Simulation summary

At the r²SCAN level, Li2RhAl (F-43m) shows an intrinsic resistivity at 300 K of 7.5 uOhm cm.
According to r²SCAN, LiTaO2 (R3m) has an electronic part of the relative permittivity (εel) of 7.30, a lowest optical phonon frequency at Γ of 190 cm-1 and a max. Gamma-point phonon frequency (incl. LO/TO splitting) of 719 cm-1.
According to r²SCAN, ZnV2O6 (Pbcn) has an atomic volume of 10.0 A^3/atom. Measurements on ZnV2O6 (C2) find a volume of 11.07 Å³/atom (diffraction).
According to HSE06, beta-gallium oxyhydroxide (Pmn21) has a computed minimum direct energy gap of 5.21 eV. Measurements on GaO(OH) (α, orthorhombic, Pnma) find an optical gap of 5.27 eV (direct allowed, sol-gel film on quartz annealed at 300 C, UV-VIS absorption).
At the r²SCAN+rVV10 level, BaBiI (P4/nmm) shows a minimum plasma energy over polarizations of 0.14 eV, a flat-surface absorptance averaged over the solar spectrum of 45 %, a −ε1/ε2 at 633 nm of 0.00 and a reflectivity at 633 nm of 64 %.
According to a constant relaxation time in PBEsol with spin-orbit coupling, Li2TbIn (Fm-3m) (temperature: 300) has an undoped Seebeck coefficient at 300 K of -14 uV/K.
According to Boltzmann equation in PET-MAD (on a structure that the potential relaxed and DFT didn't), zircon thorium germanate (temperature: 300) has an orientationally averaged κph at T = 300 K from the BTE with MLIP force constants of 9.90 W m-1 K-1, a lattice thermal conductivity along the most conductive direction at 300 K from the Boltzmann transport equation with a machine-learned potential of 12.20 W m-1 K-1, a lattice contribution to the thermal conductivity at 300 K, minimized over direction (Boltzmann equation, ML interatomic potential) of 8.80 W m-1 K-1, a lattice thermal conductivity anisotropy ratio κ_max/κ_min at 300 K (BTE, machine-learned potential) of 1.40, a Tr(κL)/3 of the isotope-pure crystal at 300 K from the phonon Boltzmann equation with an ML interatomic potential of 10.00 W m-1 K-1 and a mean relative phonon linewidth at 300 K (BTE, machine-learning potential) of 1.4 %.
According to r²SCAN+U, LuCrF6 (R-3) has a lowest optical phonon frequency at Γ of -72 cm-1 and a highest zone-centre vibrational wavenumber excluding the longitudinal-optical (LO) shift of 614 cm-1.
At the optB88-vdW level, SnI2 (Pnma) shows an atomic volume of 40.5 A^3/atom.
According to r²SCAN, NaNdTi2O6 (Pmn21) has an electronic part of the relative permittivity (εel) of 5.61, a wavenumber of the softest optical phonon of 85 cm-1, a max. Gamma-point phonon frequency (incl. LO/TO splitting) of 819 cm-1, a maximum principal refractive index n_max of 2.39 and a largest principal Born effective charge of Ti of 6.86 e.
According to r²SCAN, RhPdBe2 (Cmcm) has a ρ_calc of 8.75 g/cm³, a formation energy with respect to competing phases of -13 meV per atom, a cohesive energy of 4.96 eV per atom and a DOS at EF of 0.23 per eV per atom.
At the HSE06 level, Ca3BC2H (P4/mmm) shows a computed E_gap of 0.00 eV.